Calculated properties

ordered YSc0.5Al0.5N2 (space group #166), C dopant on a N site (next to 3 Al and 3 Y), substitution level 1/16; MACE-MPA-0 (machine-learned potential); substitution energy 3.20 eV
rocksalt TiN, (0 0 1) facet, d_slab = 10.5 Å; PBEsol; surface energy 1.51 J/m2
H4Pb2CuO4Cl2 (space group P4mm); PBEsol; net moment 0.08 μB/atom
PdAu (space group #10); SevenNet-0 (machine-learned potential); volume 16.8 Å³/atom
In3NAsSb (space group #156), neutral In vacancy (next to 1 As and 3 Sb), 24-atom host supercell; PBE; mean outward shift of the defect site's first shell of neighbours -0.480 Å; largest shift of a host atom 0.548 Å
KO (space group #189); LDA; volume 16.5 Å³/atom; vs experiment: KO (Cmce): volume = 19.10 Å³/atom (diffraction)
w-InN, (11-20) facet, d_slab = 5.3 Å; PBE+D4; electron affinity 4.76 eV; vs experiment: InN (P63mc): electron affinity = 5.8 eV (approximate)
Ba4Sn2TiRuO12 (space group #139); PBEsol; density 6.976 g/cm³; mean distance to the nearest neighbour 2.168 Å; lattice constant a 5.742 Å; lattice constant c 16.29 Å; mean distance from Ti to its 6 nearest neighbours 1.998 Å; mean distance from Ru to its 6 nearest neighbours 2.022 Å
YGaO3 (space group R3c); MACE-MPA-0 (machine-learned potential); elastic constant C44 58.04 GPa; highest zone-centre vibration of the computed cell 641.4 cm⁻¹; Poisson's ratio (Hill average) 0.284; longitudinal speed of sound in a polycrystal 5.905 km/s; transverse speed of sound in a polycrystal 3.244 km/s; elastic Debye temperature 473.3 K
ordered In0.4Ga0.6As (space group #1); PBE; computed gap between filled and empty levels 0.000 eV
HfZr2N3 (space group #164), (10-10) facet, d_slab = 11.1 Å; LDA (remark: doubtful: it includes the strain energy of another functional's geometry); surface energy 3.01 J/m2
TaSn2S5Se (space group Cm), sheet, 2 layers; PBE+D3(BJ); mean distance to the nearest neighbour 2.494 Å; height between the outermost atoms 8.899 Å; mean spacing of the layers 5.849 Å